{"compound": "CdHg5Te6", "space_group": "P1, triclinic", "system": "Bi_{Te} defect (site 6 of 6), 16.7% Bi doping", "method": "DFT-r2SCAN", "lattice parameter a [Å]": 4.485, "b lattice parameter [Å]": 8.134, "c-axis length [Å]": 11.39, "average distance from the dopant site to its 4 nearest neighbors [Å]": 3.002, "ΔV_atom/V_atom [%]": -1.560}
{"compound": "antifluorite potassium hexabromoplatinate(IV)", "system": "(111)-oriented surface, film 5.8 angstroms in thickness", "method": "DFT (LDA)", "specific surface energy [J/m2]": 0.12}
{"compound": "NiPtSn2", "space_group": "Pnnm, orthorhombic", "method": "DFT-PBE", "average volume per atom [A^3/atom]": 19.4}
{"compound": "GeSi2O6", "space_group": "C2", "system": "Ga substituting for Si, 25% Ga", "method": "DFT-r2SCAN", "lattice parameter a [Å]": 8.647, "b lattice parameter [Å]": 4.950, "c-axis length [Å]": 5.596, "average distance from the dopant site to its 4 nearest neighbors [Å]": 1.824, "ΔV_atom/V_atom [%]": 3.054}
{"compound": "ZrTiNbN3", "space_group": "P3m1", "system": "(11-20) surface, 7.7 Å film", "method": "DFT-r2SCAN", "work function φ [eV]": 3.04}
{"compound": "wurtzite AlN", "space_group": "P63mc", "system": "(10-10) surface, 5.4 Å film", "method": "DFT (LDA)", "specific surface energy [J/m2]": 2.34}
{"compound": "indium (In)", "space_group": "Im-3m, cubic", "method": "DFT-PBEsol", "average volume per atom [A^3/atom]": 25.8, "measured": "In (I4/mmm): volume = 26.02 Å³/atom (diffraction)"}
{"compound": "AlCu", "space_group": "R-3m, rhombohedral", "method": "MACE-MPA-0 (machine-learned potential)", "heat of formation [eV/atom]": -0.13, "measured": "AlCu (C2/m): formation enthalpy = -9.5 kcal/mol (298 K)"}